M06-2X gives orthorhombic Cs₂Sn₂Cl₅I [Amm2] (-2% equibiaxial strain in (001)) a calculated energy gap of 4.03 eV. HISS gives monoclinic FeCo₃Cu₂ [P2/m] a calculated energy gap of 0.00 eV. LC-ωPBE+SOC gives cubic gallium oxide [Ia3̄] a calculated energy gap of 10.00 eV. In experiments on Ga2O3 (β, C2/m), the band gap is 4.6 eV. vdW-DF3-opt1 predicts that Pb5Se4Te [C2/m] (+1.5% uniaxial strain along [001], other dimensions held) has a calculated energy gap of 0.40 eV. DD-r2SCANH gives monoclinic N₂S₃O [Cc] (under 8 GPa pressure) a calculated energy gap of 3.14 eV. AM05 predicts that trigonal LaAgCdSb₂ [P3m1] (under 4 GPa pressure) (remark: doubtful: the gap is so narrow that the bands may be crossed or inverted) has a calculated energy gap of 0.13 eV. HSE06 hybrid DFT predicts that Hf3P4 [R-3m] has a calculated energy gap of 0.00 eV. DFT-LDA gives trigonal Ta₃Cu₂Al₃ [P3m1] a calculated energy gap of 0.00 eV. r2SCAN meta-GGA predicts that orthorhombic Ag₂HgSiSe₄ [Pmn2₁] has a calculated energy gap of 0.41 eV. HSE06 hybrid DFT gives tetragonal MnZn₂CoSe₄ [P4̄2m] a calculated energy gap of 1.84 eV. TPSS predicts that cubic Sr₄O₃ [P4̄3m] (with the lattice vectors of Ba₄O₃) (remark: doubtful: the gap is so narrow that the bands may be crossed or inverted) has a calculated energy gap of 0.09 eV. r2SCAN meta-GGA gives trigonal Ag₂LaAs₂ [P3̄m1] (with the lattice vectors of Mg₂LaAs₂) a calculated energy gap of 0.00 eV. GW (G₀W₀@r2SCAN) predicts that orthorhombic TlGa₃O₄Cl₄ [Fmm2] has a calculated energy gap of 4.12 eV. r2SCAN+SOC gives cubic Y₂AuAg [Fm3̄m] a calculated energy gap of 0.00 eV. HSE12s gives tetragonal YZrSb [P4/nmm] a calculated energy gap of 0.00 eV. MS1 predicts that rhombohedral Sn₂GeSi [R3m] has a calculated energy gap of 0.00 eV. HSE06@PBE predicts that cubic Cd₄Te₃Se [P4̄3m] has a calculated energy gap of 1.31 eV. r2SCAN0 predicts that triclinic RbAsCl₃F [P1] (-3% equibiaxial strain in (001)) has a calculated energy gap of 5.63 eV. EV93 predicts that chalcopyrite CuBS₂ (uniaxially strained by -0.5% along [110]) has a calculated energy gap of 1.98 eV. In the lab, CuBS2 (I-42d) shows an optical gap of 3.61 eV (at an unstated temperature, by diffuse reflectance, on a powder). HSE06 hybrid DFT gives α-cristobalite GeO2 [P41212] (+3% biaxial strain in the (110) plane, other dimensions held) a calculated energy gap of 5.45 eV. Experimentally, unstrained GeO2 (rutile, P42/mnm) has a band gap of 4.68 eV (10 K, optical absorption). HSE06 hybrid DFT predicts that monoclinic Cd₄S₃Se [Cm] has a calculated energy gap of 1.95 eV. r2SCAN+SOC gives rhombohedral Ta₂VMo₂ [R3̄m] a calculated energy gap of 0.00 eV. HSE06 hybrid DFT gives hexagonal BaZnGe [P6₃/mmc] (+0.8% equibiaxial strain in (0001)) a calculated energy gap of 0.00 eV. HISS+SOC gives tetragonal PbMgSSe [P4̄m2] (with the lattice vectors of CdMgSSe) a calculated energy gap of 0.42 eV.